First-principles data

crystal	space group	system	experiment	theory	remark	result
In3Cu5O4	#6	at 4 GPa	-	DFT (PBEsol)	-	longest distance from O to its first shell of neighbours 1.935 Å; change in volume -7.950 %
Ba2FeNbO6	P4/mmm	+2.4% biaxial strain in the (001) plane	-	DFT (PBEsol)	-	strain normal to the (001) plane -2.277 %
ordered Ba0.5Sr0.5ZrO3	#123	-	-	DFT (PBE)	-	volume 15 Å³ per atom
CdI2-type HfSe2	-	-	band gap = 1.1 eV	DFT-LDA	doubtful: the gap is so narrow that the bands may be crossed or inverted	computed band gap 0.0 eV
Co2Si-type Ni2Ge	-	-1.5% biaxial strain in the (010) plane	-	CHGNet 0.3.0 (machine-learned potential)	-	energy relative to the unstrained cell 1.700 meV/atom; mean in-plane stress, positive in tension -1.737 GPa
Ag2S	Pn-3m	-	Ag2S (P21/c): volume = 18.93 Å³/atom (diffraction)	r2SCAN meta-GGA	-	volume 26 Å³ per atom
Cu3Cl2Br	#71	-	-	GFN1-xTB (tight binding)	-	elastic Debye temperature 271.6 K
ordered Li4Si0.5Ge0.5O4	#38	+1.6% uniaxial strain along [010]	-	GLLB-SC	-	computed smallest direct gap 7.818 eV
ordered In0.25Ga0.75Se	#8	-0.8% biaxial strain in the (100) plane	-	rev-vdW-DF2	-	volume 26 Å³ per atom
AlN	-	-1% biaxial strain in the (0001) plane	-	DFT (PBE)	-	strain normal to the (0001) plane 0.537 %
LiOH	#129	+2% biaxial strain in the (001) plane, other dimensions held	-	HSE06@PBE	-	computed smallest direct gap 6.075 eV
CdTe	#194	-	CdTe (F-43m): formation enthalpy = -92.5 kJ/mol, or -0.479 eV/atom (single crystal, 298 K)	MS2	doubtful: it includes the strain energy of another functional's geometry	formation energy -0.2 eV per atom
trirutile ZnTa2O6	-	-	ZnTa2O6 (Pbcn): band gap = 4.36 eV	HSE06 hybrid DFT	-	computed smallest direct gap 4.439 eV
MoNb3O8	#8	at 6 GPa	-	DFT (PBEsol)	-	density of states within about 0.4 eV of the Fermi level 0.206 states/eV per atom
ordered LuGa0.5Al0.5O3	#8	-	-	SevenNet-0+D3(BJ) (machine-learned potential)	-	shear modulus (Hill average) 59.01 GPa; Young's modulus (Hill average) 157.0 GPa; Poisson's ratio (Hill average) 0.330; longitudinal speed of sound in a polycrystal 5.569 km/s; transverse speed of sound in a polycrystal 2.803 km/s; elastic Debye temperature 408.8 K
ordered AlTe0.25Se0.375S0.375	#8	-1.5% biaxial strain in the (100) plane	-	PBE0@PBE	-	computed smallest direct gap 2.366 eV
μ-Nb7Fe6	-	-	-	DFT (PBEsol)	-	formation energy -0.1 eV per atom
FeSe	-	nanosheet	-	MS2	doubtful	density of states within about 0.2 eV of the Fermi level 0.673 states/eV per atom
WMn2Al	Fm-3m	-	-	DFT (PBEsol)	-	density of states within about 0.2 eV of the Fermi level 0.770 states/eV per atom; mean Fermi velocity 2.366 10⁵ m/s; spin polarisation near the Fermi level -66.62 %; largest spin moment on one atom 0.579 μB
ordered MgTi0.5Zr0.5O3	#146	-	-	PBEsol0	-	computed band gap 6.3 eV
Pb2ZrRuO6	#225	-	-	DFT (PBEsol)	-	density of states within about 0.2 eV of the Fermi level 0.300 states/eV per atom; spin polarisation near the Fermi level -72.45 %; largest spin moment on one atom 1.362 μB
ordered Sn0.5Ge0.5Se	#123	-	-	DFT (PBE)	-	volume 26 Å³ per atom
MgSnZn2O4	P-42m	+0.8% uniaxial strain along [001]	-	DFT (PBEsol)	doubtful	electron effective mass 0.41 electron masses
TaMoAs2I2	#8	+1% uniaxial strain along [010]	-	PBE+D3(BJ)	-	lattice constant a 12.83 Å; lattice constant b 3.524 Å; lattice constant c 6.047 Å; density 8.366 g/cm³; mean distance to the nearest neighbour 2.627 Å; shortest distance from Mo to its first shell of neighbours 2.549 Å
SnPtS2Se2	-	sheet	-	r2SCAN meta-GGA	-	ionization energy 6.3 eV
PdNi3Si4	#6	-	-	DFT (PBE)	-	volume 13 Å³ per atom
SrMgHfTiO6	#216	at 2 GPa	-	SevenNet-0 (machine-learned potential)	-	volume 13 Å³ per atom
Ag2CaSiO4	#121	-	-	BLYP	doubtful: it includes the strain energy of another functional's geometry	formation energy -1.8 eV per atom
LuYAl2O6	#44	on the lattice of LaYAl2O6	-	DFT (PBEsol)	without LO-TO splitting	highest zone-center phonon 699 cm⁻¹
MoC2	P6222	-	-	DFT-LDA	-	volume 8 Å³ per atom
Hf2VN3	#71	spins alternating (110) planes	-	r2SCAN meta-GGA	-	density of states within about 0.4 eV of the Fermi level 0.402 states/eV per atom; largest spin moment on one atom 1.657 μB
CaF2-type NiSi2	-	-1% biaxial strain in the (111) plane	-	DFT (PBE)	without LO-TO splitting	highest zone-center phonon 324 cm⁻¹